DFT results

| crystal | symmetry | functional | result | experiment |
|---|---|---|---|---|
| Ni2HfSn | P63/mmc | r²SCAN | average volume per atom 16 Å^3/atom | Ni2HfSn (Fm-3m): volume 15.19 Å³/atom (diffraction) |
| La2CdPdO6 | P21/c | r²SCAN | electron effective mass 1.70 m0 | - |
| Y2Rh5ZnB2 | P4/mbm | r²SCAN | principal EFG component V_zz at the Y site 10.0 ×10²¹ V/m²; Y-site field-gradient asymmetry parameter 0.52; principal EFG component V_zz at the Zn site 2.17 ×10²¹ V/m²; Zn-site field-gradient asymmetry parameter 0.00; magnitude of the Zn quadrupole coupling constant 6.41 MHz; highest zero-field quadrupole resonance frequency of the Zn nuclei 1.92 MHz | - |
| HfZn2Ge2 | Cmcm | r²SCAN | plasma frequency ω_p 3.89 eV; r.m.s. Fermi speed 5.61 ×10⁵ m/s; ρ·λ 20.2 ×10⁻¹⁶ Ω m²; smallest principal plasma frequency 3.02 eV; ω_p,max 4.27 eV; ρ × λ (best axis) 17.1 ×10⁻¹⁶ Ω m² | - |